DFT results

Crystal	Space group	Case	Method	Remark	Result	experiment
Li3GaGeSe5	Cc	-	DFT-HSE06	-	computed band gap 2.7 eV	-
CsSnGeSiP3	C2/m	-	r2SCAN+rVV10	-	total magnetic moment per atom 0.0 μB per atom	-
ZrO2	P21/m	-	DFT-r2SCAN	-	bulk elastic modulus 164 GPa	ZrO2 (P21/c): bulk modulus 159 GPa (powder, 298 K, synchrotron X-ray diffraction under hydrostatic pressure)
PbBe3O4 (10-10)	P-62c	-	DFT-r2SCAN	-	surface energy 0.5 J m⁻²	-
Mg3Pt (221)	Pm-3m	-	DFT-r2SCAN	-	surface energy 0.9 J m⁻²	-
LiLuTe2	P-3m1	-	DFT-r2SCAN	-	E_f -1.5 eV per atom	-
Hf3SnO8	Pmmm	-	DFT-r2SCAN	-	total magnetic moment per atom 0.0 μB per atom	-
Si2Se3S	I212121	-	r2SCAN+rVV10	-	density 3.74 g/cc; E_hull (compound itself excluded from the hull) 28 meV/atom; cohesive energy (E_coh) 4.00 eV per atom	-
CsTi24O6N21	C2/m	-	DFT-r2SCAN	-	elongation of the equilibrium morphology 1.11; flatness of the Wulff construction 4.85; dominant facet family's share of the equilibrium crystal shape (ECS) area 73 %; Wulff-averaged surface energy 0.67 J m⁻²; ΔEf (5 nm particle) -2.015 eV per atom; sphericity (Wulff construction) 0.59	-
Ca5Zn7Mo6O30	P1	-	DFT-r2SCAN	-	E_f -2.3 eV per atom	-
Ni3Al2Te	R-3m	-	DFT-r2SCAN	-	bulk elastic modulus 138 GPa	-
La3IrIn5	P-62m	neutral In vacancy	DFT-r2SCAN	-	change in net spin moment caused by a single vacancy 0.00 Bohr magnetons	-
Zr5Pt2In4 (011)	Pnnm	-	DFT-r2SCAN	-	surface energy 1.5 J m⁻²	-
Na14Cd3Sb4O20 (010)	P1	-	DFT-r2SCAN	may be polar	surface energy 0.7 J m⁻²	-
MnAlSi	P4/nmm	-	PBEsol, with faces that a learned potential relaxed and DFT didn't	-	energy of formation of a 5 nm nanocrystal based on surface slabs optimised with an ML potential instead of DFT -0.260 eV per atom	-
Re5PtB	Cmcm	-	DFT-r2SCAN	-	density 20.09 g/cc; E_hull (compound itself excluded from the hull) 183 meV/atom; cohesive energy (E_coh) 7.05 eV per atom; density of states at the Fermi level 0.68 per eV per atom	-